Formula	Symmetry	Case	Method	Remark	Volume per atom [Å^3/atom]	observed
Ga4Pd2Cu2Y3	Cm	-	PBEsol	-	18.0	-
CrVW3N5	R3m	at 4.5 gigapascals	PBEsol	not the ground state	9.3	-
H2V2O5	C2/m	(001) biaxial strain, ε = +2.4%	PET-OMat-S (machine-learned potential)	-	10.5	-
Au3In2	P-3m1	-0.8% biaxial strain in the (10-10) plane	PBEsol	-	20.7	-
Ir2FeZn	Fm-3m	-	PET-OMat-S (machine-learned potential)	-	13.7	-
Rb	I41/amd	-	PET-OMat-S (machine-learned potential)	-	95.2	Rb (Im-3m): volume = 88.23 Å³/atom (77 K, diffraction)
LiAgCrO4	I-4	+1.2% uniaxial strain along [001]	revTPSS	-	14.8	-
SnBa3O5	P-43m	-	MS2	-	20.7	-
Kr	Fm-3m	-	HSE06+D3	-	55.9	-
ZnGa2N	Cmcm	-	PET-OMat-S (machine-learned potential)	-	14.2	-
Pb2BiNaO6	C2/m	-	PBEsol	-	16.7	-
NpSi3	P4/mmm	(001) biaxial strain, ε = +0.8%	HSE06	-	17.0	-
Zn2Co2ZrHf	Amm2	-	PET-OMat-S (machine-learned potential)	-	15.3	-
C8H6Se2	P21/c	-	HSE06+D3	-	12.7	-
WHfSe4	P2/m	(001) biaxial strain, ε = +2.25%	r²SCAN+rVV10	-	23.2	-
Cd3Zn2S5	I-4m2	-	MS-PBEl	-	23.5	-
Al4Ga3InN8	R3m	-	r2SCAN	-	11.4	-
Cu3ZnAl2	Imma	-	SevenNet-l3i5 (machine-learned potential)	doubtful: it relaxed to a cell whose proportions differ from the given one's by over 8%	13.2	-
GaBr2I	C2/m	-	r²SCAN+D3(BJ)	-	30.4	-
C4Br4S3	P-1	at 2 gigapascals	PET-MAD-S 1.6+D3(BJ) (machine-learned potential)	-	20.1	-
Fe2Ca2N3	C2/m	under uniaxial strain of -2.4% in the [010] direction	r2SCAN	-	12.2	-
InCuSr2O3S	P4/nmm	-	MACE-MPA-0 (machine-learned potential)	-	16.8	-
face-centered cubic Pt	-	-	LDA	-	14.7	volume = 15.09 Å³/atom (diffraction)
Cs2USe4	I4/mmm	-	r2SCAN	-	38.1	-
CaIr2Ga2	P4/mbm	-	PBEsol	-	16.0	-
ZrNiGe	P4/nmm	at 15 GPa	optPBE-vdW	-	14.8	-
InTi2N	R3m	-	PBEsol	-	14.0	-
SiO2	I41/amd	optimized from the anatase prototype	non-SCC DFTB (tight binding)	-	8.2	SiO2 (P3221): volume = 12.55 Å³/atom (diffraction)
MnPtY	Pmma	-	PET-OMat-S (machine-learned potential)	not the ground state; doubtful: it relaxed to a cell whose proportions differ from the given one's by over 8%	20.4	-
Pt3Fe	I4/mmm	(001) biaxial strain, ε = -0.75%	HSE12s	doubtful	14.7	unstrained Pt3Fe (Pm-3m): volume = 14.42 Å³/atom (diffraction)
Ru7Nb	Fm-3m	-	PBEsol	-	13.8	-
Hf2Te	C2/m	-	PBEsol	-	23.1	-